Simulation summary

orthorhombic ordered Ta0.5Nb0.5P (Pmm2, No. 25) (Pmm2 order with 38% unlike pairs) was studied in RPBE (remark: doubtful: it includes the strain energy of another functional's geometry), where its energy relative to the Pmm2 ordering with 25% unlike pairs equals -0.599 meV/atom.
hexagonal LiBaP (P-62m, No. 189) (+0.8% biaxial strain in the (0001) plane) was studied in DFT-HSE06, where its computed Eg equals 1.38 eV.
Within MACE-MPA-0 (machine-learned potential), cubic dilithium oxide (Pn-3m, No. 224) is found to have a cell volume per atom of 12.7 Å³/atom. In experiments on Li2O (Fm-3m), the volume is 8.22 Å³/atom (diffraction).
Ag2Se (Pn-3m) was studied in CHGNet 0.3.0 (machine-learned potential), where its stiffness matrix element C11 equals 41.90 GPa, its stiffness matrix element C12 equals 42.64 GPa and its stiffness matrix element C44 equals -0.28 GPa.
ZrTa4C5 (R-3m) (+1.6% uniaxial strain along [0001]) was studied in DFT-r2SCAN, where its mean transverse strain ε_trans equals -0.417 %.
Within DFT-r2SCAN, NiAs-type PtSn (P63/mmc, No. 194) (-0.5% uniaxial strain along [0001]) is found to have a mean transverse strain ε_trans of 0.138 %.
Within DFT-PBE, hexagonal hafnium diboride (remark: without LO-TO splitting) is found to have a highest Γ-point phonon frequency of 804 cm^-1.
rhombohedral ordered In0.4Al0.6As (R3m, No. 160) (+3% biaxial strain in the (0001) plane) was studied in DFT-PBE, where its electron band mass equals 0.05 mₑ.
Ga4SeS3 (P3m1) (+1.5% biaxial strain in the (0001) plane, other dimensions held) was studied in PBE0@PBE, where its computed Eg equals 2.53 eV.
Ta3VO8 (P2/m) was studied in HSEsol, where its computed Eg equals 0.00 eV.
Within GW (G0W0 from PBEsol), cubic AlB3P4 (P-43m, No. 215) (+0.5% uniaxial strain along [111]) is found to have a computed direct band gap of 1.498 eV.
Within DFT (LDA), tetragonal KLaSn2O6 (P4/mmm, No. 123) is found to have a computed direct band gap of 2.324 eV.
cubic strontium titanium oxide (-4.5% uniaxial strain along [111]) was studied in DFT-r2SCAN, where its cell volume per atom equals 11.7 Å³/atom. As measured, unstrained SrTiO3 (Pm-3m) has a volume of 11.91 Å³/atom (diffraction).
Within SevenNet-l3i5 (machine-learned potential), monoclinic MgCdZn2O4 (Pm, No. 6) (+1.6% biaxial strain in the (001) plane, other dimensions held) is found to have an E_strain of 5.073 meV/atom and a mean in-plane stress σ∥ (positive = tensile) of 3.693 GPa.
rhombohedral ordered Mg0.5Zn0.5Te (R3m, No. 160) was studied in PET-OMAD-S (machine-learned potential), where its formation energy per atom equals -0.59 eV/atom.
Within PET-OMAD-S (machine-learned potential), hexagonal silicon diphosphate (P63/m, No. 176) (-1% biaxial strain in the (0001) plane) is found to have an E_strain of 1.050 meV/atom and a mean in-plane stress σ∥ (positive = tensile) of -1.452 GPa.
Ti2GaC MAX phase (+5.4% shear strain between [0001] and [11-20]) was studied in DFT-PBEsol, where its average nearest-neighbor distance equals 2.243 Å, its minimum distance from Ti to its nearest neighbors equals 2.079 Å and its first-shell Ti bond distance (max.) equals 2.109 Å.
Within rigid-ion Morse (force field), monoclinic lithium metatitanate is found to have a cell volume per atom of 9.1 Å³/atom. Experiment gives it a volume of 8.86 Å³/atom (diffraction).
WHfCN (R3m) was studied in MACE-MPA-0 (machine-learned potential), where its softest optical mode frequency at q = 0 (negative if unstable) equals 53.64 cm^-1.
Within HSE06@PBE, InB2AlP4 (Amm2) (+2% uniaxial strain along [001], other dimensions held) is found to have a computed direct band gap of 1.198 eV.
Within DFT-PBEsol, LaBiAl2O6 (P-3m1) (remark: doubtful: it includes the strain energy of another functional's geometry) is found to have a formation energy per atom of -2.52 eV/atom.
Within DFT (LDA), monoclinic Ge2SiN4 (Pm, No. 6) (+1% uniaxial strain along [010]) is found to have an E_strain of 1.457 meV/atom and a uniaxial tensile stress (negative in compression) of 4.114 GPa.
Within DFT-PBE, orthorhombic ordered In0.8Al0.2Sb (Imm2, No. 44) (on the lattice of Ga4AlSb5) is found to have a computed Eg of 0.67 eV.
Sc2S2Se (I-4m2) was studied in DFT (LDA), where its lattice parameter a equals 3.775 Å, its lattice constant c equals 16.00 Å, its density ρ equals 3.393 g cm⁻³, its average nearest-neighbor distance equals 2.476 Å, its minimum distance from Se to its nearest neighbors equals 2.669 Å and its first-shell Se bond distance (max.) equals 2.669 Å.